Computed values

1. Sc4RhCo2Mg in R-3m: PET-OMat-S (machine-learned potential) bulk modulus B_0 93 GPa
2. Hf3Pd5 in P4/mmm: PBEsol electronic density of states near the Fermi level (within about 0.2 eV) 0.489 states/eV per atom, isotropic shear modulus μ (Hill approximation) 56.93 GPa, VRH-averaged elastic modulus E 154.4 GPa, elastic constant C11 223.6 GPa, elastic constant C12 179.1 GPa, elastic constant C13 128.2 GPa
3. HfPd2In in P4/mmm: PBEsol E_form -0.57 eV/atom
4. C30H12O4 in P-1: HSE06+D3(BJ) calculated bandgap 1.93 eV [experiment: C30H12O4 (P-1): optical gap 2.2 eV (film, UV-vis absorption onset)]
5. Pt3Te2 in Cmcm: BEEF-vdW E_form -0.07 eV/atom
6. AlB2N3 in Cm, 3 GPa: r2SCAN+rVV10 (remark: doubtful) harmonic average of the effective mass of holes over crystal directions 1.064 m_0
7. WFeIr6 in P4/mmm: r²SCAN E_form -0.26 eV/atom
8. PdCu2Te6 in P-31m, +1% (0001) biaxial strain: r²SCAN strain along the (0001) plane normal -0.953 %
9. Cu4P6N12O in I-43m: PET-OMat-S (machine-learned potential) V/N 11.3 Å³ per atom
10. ordered Hf0.5Ti0.5O2 in Pm: PBEsol calculated minimum direct band gap 2.592 eV
11. MoW3S7Te in P3m1: HSE06+D3(BJ) (remark: doubtful: it includes the strain energy of another functional's geometry) E_form -0.85 eV/atom
12. MgHf3C in Pm-3m: SCAN E_form -0.37 eV/atom
13. GdAu3Pb6 in Cmcm: PBE+U V/N 28.7 Å³ per atom
14. In3PAs2 in P4/mmm: HSE06 E_form 0.26 eV/atom
15. Ba2MnZn2As2O2 in I4/mmm, FM state: PBEsol electronic density of states near the Fermi level (within about 0.4 eV) 0.289 states/eV per atom, spin polarization near the Fermi level -67.41 %, largest local spin magnetic moment μ_spin 4.108 Bohr magnetons
16. C10H4Cl4N2O2 in C2/c, at 1.5 GPa: r2SCAN+D3(BJ) calculated bandgap 2.77 eV
17. C6H10Br2HgN2S4 in P-1, 3 GPa: DD-PBE0 calculated bandgap 4.64 eV
18. Ta2Co3NiSi4 in P-4m2: LDA largest local spin magnetic moment μ_spin 0.000 Bohr magnetons, spin polarization near the Fermi level 1.02 %
19. Sr2RhH5 in I4mm: r²SCAN isotropic shear modulus μ (Hill approximation) 30.24 GPa, VRH-averaged elastic modulus E 74.05 GPa, elastic constant C11 78.87 GPa, elastic constant C12 32.19 GPa, elastic constant C13 21.61 GPa
20. C54-titanium disilicide, [100], [001] shear strain component = +0.75%: HSE06 electronic density of states near the Fermi level (within about 0.2 eV) 0.267 states/eV per atom
21. Rh2Pd3 in R-3m, 8 GPa: r²SCAN change in cell volume -3.296 %
22. ordered NaBr0.5I0.5 in R-3m: HSE06 calculated bandgap 4.35 eV
23. Sr2AuP in R3m, lattice fixed to that of Ba2AuP: r²SCAN CBM effective mass 0.47 m_0
24. Hf2NbS3Te3 in P3m1, -3% (0001) biaxial strain: r2SCAN+D3(BJ) V/N 23.8 Å³ per atom